Simulation summary

Formula; Space group; lab value; Functional; Volume [Å³ per atom]
BaNiSe₂; P4/nmm, No. 129; -; DFT (r2SCAN); 25.2
ReMn₂; Fd3̄m, No. 227; -; DFT (PBE); 12.0
Er₂Au; Pnma, No. 62; -; DFT (r2SCAN); 25.1
LiPr2IrO6; P21/c; volume = 12.08 Å³/atom (diffraction); DFT (r2SCAN); 12.2
ordered LiMg₀.₇₅Hg₀.₂₅As; P4̄3m, No. 215; -; DFT (r2SCAN); 19.8
Ba₂NiIrO₆; Fm3̄m, No. 225; -; r2SCAN+U; 13.1
SrAgO₂; P4/mmm, No. 123; -; DFT (r2SCAN); 14.8
phase III potassium nitrate; -; volume = 15.04 Å³/atom (123 K, diffraction); DFT (r2SCAN); 15.1
NaFe(CN)₃; R3̄m, No. 166; -; DFT (PBE); 15.4
Y4Pd3; C2/m; -; DFT (r2SCAN); 24.0
ferrosoferric oxide; P2/m, No. 10; volume = 10.55 Å³/atom (diffraction); r2SCAN+U; 10.9
TaSe2; P-3m1; TaSe2 (P63/mmc): volume = 21.67 Å³/atom (diffraction); r2SCAN+D4; 23.1